First-principles data

rev-vdW-DF2 predicts that the (100) surface of Cd5S2Se2Te (space group Imm2) (6.4 Å film) has an ionisation energy of 5.74 eV.
optB88-vdW gives Rh2O3(II)-type Al₂O₃(010) (7.2-Å-thick slab) an ionisation energy of 6.69 eV.
PBE gives AgInTe₂(11-20) (space group R3m) (7.0-Å-thick slab) an ionisation energy of 5.03 eV.
PBE+D3(BJ) gives the (11-20) surface of GaAl4P5 (space group R3m) (3.9 Å film) an ionisation energy of 6.07 eV.
As measured, SiO2 (amorphous) has an ionisation energy of 9.4 eV. r2SCAN gives SiO₂(010) (space group Pna2₁) (14.2-Å-thick slab) an ionisation energy of 8.26 eV.
When SrF2 (Fm-3m) is measured, the ionisation energy is 10.96 eV (printed as work function, Fermi energy plus half the gap). r²SCAN+D3(BJ)-ATM gives the (311) facet of strontiofluorite (SrF₂) (5.3-Å-thick slab) an ionisation energy of 6.48 eV.
PBEsol predicts that the (010) surface of Ca2PbO4 (space group Pbam) (4.9 Å film) has an ionisation energy of 5.07 eV.
HSE06@PBE gives the (100) surface of monoclinic InGaO3 (space group C2/m) (19.4 Å film) an ionisation energy of 7.97 eV.
PBEsol predicts that Ta₂O₅(010) (space group Cmmm) (6.6-Å-thick slab) has an ionisation energy of 5.68 eV.
r²SCAN+D3(BJ) predicts that a 2D form of Bi₂SeTe₂ (space group R3m) (2-layer) (remark: doubtful) has an ionisation energy of 5.83 eV.
HSE03 gives a sheet of InTe an ionisation energy of 5.76 eV.
PBE+D3(BJ) predicts that a 2D form of WSeS (space group C2/m) (2-layer) has an ionisation energy of 5.04 eV.
r2SCAN predicts that rosiaite-type CaSb₂O₆(11-20) (7.9-Å-thick slab) has an ionisation energy of 7.50 eV.
PBE+D3 gives InGaPSb(11-20) (space group R3m) (8.5-Å-thick slab) an ionisation energy of 4.89 eV.
PBE gives PbSeO₃(001) (space group P2₁/m) (6.4-Å-thick slab) an ionisation energy of 5.97 eV.
HSE06@PBE predicts that Li₂TaNbO₆(11-20) (space group R-3) (7.8-Å-thick slab) (remark: doubtful: the cell's symmetry or starting geometry may have kept it from a lower structure) has an ionisation energy of 8.11 eV.
In the lab, GaS (P63/mmc) shows an ionisation energy of 6.5 eV (ultraviolet photoemission in ultrahigh vacuum). PBE+D3(BJ) predicts that a 2D form of GaS (space group R3m) (4-layer) (remark: doubtful) has an ionisation energy of 5.65 eV.
As measured, MgO (Fm-3m) has an ionisation energy of 9.1 eV (UPS). vdW-DF predicts that the (001) surface of MgO (space group Fm-3m) (4.3 Å film) has an ionisation energy of 5.22 eV.
PBE predicts that YF₃(10-10) (space group P-3m1) (13.6-Å-thick slab) has an ionisation energy of 8.72 eV.
As measured, GaSe (P-6m2) has an ionisation energy of 5.4 eV (ultraviolet photoemission in ultrahigh vacuum). HSE06@PBE gives a 2D form of β-GaSe (3-layer) an ionisation energy of 5.68 eV.
PW91 gives the (010) surface of Au2O3 (space group Fdd2) (13.0 Å film) an ionisation energy of 6.48 eV.
r2SCAN predicts that a 2D form of BiTeI (at an in-plane biaxial strain of +0.75%) (remark: doubtful) has an ionisation energy of 5.96 eV.
WC predicts that a film, in (11-20) orientation, of InAlP₂ (approximately 8 Å thick, {110} in cubic notation, with antimony replacing the outermost phosphorus) has an ionisation energy of 5.12 eV.
PBE+D3(BJ) predicts that Mg₄PBr₅(10-10) (space group P-62m) (20.4-Å-thick slab) has an ionisation energy of 5.50 eV.